Simulation summary

compound; symmetry; system; method; remark; result; measured
Y2Si2O7; P21/m; -; PBEsol ΔSCF, scaled to measurement; -; estimated lowest 4f→5d absorption energy of Ce³⁺ 3.84 eV; -
Lu6ThZr20C26; Fm-3m; -; r2SCAN; the magnetic order is undecided; magnetic moment per atom 0.0 μB/atom; -
Cu4Ga3OsTe8; P-4; (110) surface, slab: large; r2SCAN; -; ΔE_H* (r2SCAN) -0.40 eV; -
Li4Rh4Pd8Ge3Si3; C2/m; (100) surface; RPBE; on (100), C next to Pd, O to Pd and Si; dissociative chemisorption energy of CO2 with fragments on neighbouring sites at the RPBE level 0.50 eV; -
o-Zr3N4; -; -; r2SCAN; -; "volumetric mass density 6.62 g/cc; E_hull (compound itself excluded from the hull) 70 meV per atom; E_coh 6.90 eV atom⁻¹"; Zr3N4 (phase not stated): density 5.9 g/cm³
Ba8Pt3P; R-3m; (0001) surface; RPBE; -; "DFT (RPBE) adsorption energy for H* -0.29 eV; RPBE adsorption energy of CO -0.56 eV; H adsorption energy minus CO adsorption energy (RPBE) 0.27 eV"; -
Ti4In2N; I41/amd; -; r2SCAN; -; "volumetric mass density 6.48 g/cc; E_hull (compound itself excluded from the hull) 17 meV per atom; E_coh 4.82 eV atom⁻¹; DOS at the Fermi level 0.36 per eV per atom"; -
Pd12Ag6Tl; R-3; -; r2SCAN; -; heat of formation -0.1 eV atom⁻¹; -
TiCl4; P21/c; -; r2SCAN+U; -; magnetic moment per atom 0.0 μB/atom; -
ordered Hf0.5Ti0.5Ir; P4/mmm; -; r2SCAN; -; bulk modulus 231 GPa; -
GeAs2O7; P21; v(O)^{0}; r2SCAN with the RPA's correction; -; RPA-corrected oxygen vacancy formation energy 2.26 eV; -
orthorhombic LaScO3; -; (100) surface; G0W0@r2SCAN, with the vacuum from r2SCAN; -; one-shot GW electron affinity at the most stable facet 0.27 eV; -
CuGe6Te7; R3; -; r2SCAN+rVV10; -; heat of formation 0.0 eV atom⁻¹; -
Na4Al3Ge3HO12; P-43n; -; HSE06; -; calculated bandgap 4.8 eV; -
CaNdSc4O8; P21/c; (011) surface; r2SCAN; -; surface energy 1.4 J m⁻²; -
Nb6Hg2Zn; I4/mmm; -; PBEsol; -; magnetic moment per atom 0.0 μB/atom; -